DFT results

Q: What does HSE06 hybrid DFT give for F on the O site (next to 1 Sc and 2 Ta) in scandium orthotantalate (space group I-4m2) (25% F) (remark: doubtful: the moment doesn't fit the electron count, so bands are partly filled on this k-mesh)?
A: The calculated maximum gap around the Fermi energy is 3.221 eV, the calculated energy gap between occupied and unoccupied states is 0.000 eV, the total magnetization of the cell is 0.625 Bohr magnetons and the maximum spin magnetic moment on a single atom is 0.482 Bohr magnetons.

Task: estimate the WC result for ScNi2 (space group Fd-3m) (remark: doubtful: the average over energy may be far from the value at the Fermi level itself, and can even change the other way).
Answer: DOS within ~0.4 eV of EF 0.791 states/eV per atom

Task: estimate the DFT (PBEsol) result for hexagonal delafossite ScCuO2.
Answer: ΔEf -2.41 eV atom⁻¹

Task: estimate the DFT-LDA result for GaAl5AsP5 (space group Pmm2).
Answer: hole conductivity effective mass (directional harmonic mean) 0.317 m_e

Q: What does DFT (PBEsol) give for the (110) surface of NbNO (space group I41md) (9.7 Å film)?
A: The E_vac − E_CBM is 4.70 eV.

Q: What does DFT (PBE) give for the (001) surface of reidite (ZrSiO4) (space group I41/a) (5.2 Å film)?
A: The calculated E_gap is 4.08 eV.
As measured, bulk ZrSiO4 (amorphous) has a band gap of 6.0 eV.

Q: What does DFT (PBEsol) give for Pb substituting for In in delafossite CuInO2 (space group R-3m) (1 in 7) (remark: doubtful: it includes the strain energy of another functional's geometry)?
A: The substitution energy is 1.94 eV.

Task: estimate the PBE+D3(BJ) result for Sn2S2SeTe (space group P3m1) (under -0.75% of biaxial strain in the (0001) plane (on the ordered crystal's own axes)).
Answer: a-axis length 3.764 Å and unit-cell edge length c 12.25 Å

Task: estimate the PET-OMAD-S (machine-learned potential) result for rutile vanadium(IV) oxide.
Answer: cell volume per atom 9.5 Å3/atom
In the lab, VO2 (P42/mnm) shows a volume of 9.77 Å³/atom (diffraction).

Task: estimate the MACE-MPA-0 (machine-learned potential) result for K12C2TeSe (space group P2/m).
Answer: isotropic aggregate VS 1.465 km/s and Debye temperature derived from elastic moduli 134.6 K

Q: What does DFT (PBEsol) give for an ultrathin sheet of Pb8SeS7?
A: The CBM effective mass is 0.14 m_e.

Task: estimate the HSE06@PBE result for HfZr3O8 (space group P1).
Answer: calculated maximum gap around the Fermi energy 5.627 eV and calculated energy gap between occupied and unoccupied states 5.627 eV